crystal & space group & case & theory & result & measured \\
\hline
Zr2Ag & I4/mmm, tetragonal & (001) face, film 6.1 angstroms in thickness & PET-MAD-S 1.6 (machine-learned potential) & specific surface energy 2.5 J/m² & - \\
w-BN & P6_3mc, hexagonal & (11-20) face, film 5.1 angstroms in thickness & revPBE & electron affinity χ 2.5 eV & BN (cubic, F-43m): electron affinity = -0.3 eV \\
In2ZrHf & P2_1/m, monoclinic & (010) face, film 4.1 angstroms in thickness & DFT (PBEsol) & mean nearest-neighbour distance 2.875 angstrom; distance between the top and bottom atomic planes of the slab 2.914 angstrom; smallest interatomic separation 2.871 angstrom & - \\
AlN & F-43m & (110) surface, 9.3 Å film & DFT (PBEsol) & mean nearest-neighbour distance 1.852 angstrom; distance between the top and bottom atomic planes of the slab 7.749 angstrom; smallest interatomic separation 1.793 angstrom & - \\
InGaO3 & R32 & - & DFT (PBE) & average volume per atom 12 Å3/atom & InGaO3 (P63/mmc): volume = 11.42 Å³/atom (diffraction) \\
Al2Ga3P5 & Cm, monoclinic & - & GFN1-xTB (tight binding) & average volume per atom 22 Å3/atom & - \\
SbTaSe4 & Cm, monoclinic & - & DFT (LDA) & density of states N(E) averaged over approximately E_F ± 0.2 eV 0.344 states/eV per atom & - \\
HfZrZn2 & P4mm & - & DFT (PBE) & density of states N(E) averaged over approximately E_F ± 0.2 eV 0.673 states/eV per atom & - \\